Compound	Symmetry	System	Method	Remark	Calculated minimum direct energy gap [eV]	expt.
zirconium sulfide ZrS3	P21/m, no. 11	[001], [010] shear strain component = +4.5%	r2SCAN+D3(BJ)	-	1.545	unstrained ZrS3 (ZrSe3 type, P21/m): smallest direct gap 2.57 eV (single crystal, E perpendicular to b, optical absorption)
silver cadmium gallium selenide AgCd2GaSe4	Cm, no. 8	-1% equibiaxial strain in (010)	r2SCAN	doubtful: the gap is so narrow that the bands may be crossed or inverted	0.131	unstrained AgCd2GaSe4 (Pmn21): band gap 1.7 eV (293 K, optical absorption edge)